Calculated properties

As measured, unstrained Sr2MgWO6 (I4/m) has a = 5.585, c = 7.946 Å (powder X-ray diffraction).
Q: What does DFT-PBEsol give for tetragonal Sr2MgWO6 (uniaxial strain ε = +1.6% along [001])?
A: The lattice parameter a is 5.530 Å, the c lattice constant is 8.098 Å, the density ρ is 6.430 g cm⁻³, the average nearest-neighbour interatomic distance is 2.072 Å, the minimum first-shell distance around O is 1.921 Å and the first-shell O bond distance (max.) is 2.108 Å.

Task: estimate the PET-MAD-S 1.6 (machine-learned potential) result for a sheet of Bi2 In1 Sb3 Te9.
Answer: E_f -0.22 eV/atom

Task: estimate the DFT-PBEsol result for Sr2CuSbO6 (space group Fm-3m) (-1% uniaxial strain along [001]).
Answer: density ρ 6.215 g cm⁻³, average nearest-neighbour interatomic distance 2.119 Å, minimum first-shell distance around Cu 1.921 Å, first-shell Cu bond distance (max.) 1.974 Å and average lateral strain 0.376 %

Task: estimate the DFT-PBEsol result for Se1 Te1 (space group P1) (ordering with P1 symmetry, 33% of pairs unlike).
Answer: E_f 0.01 eV/atom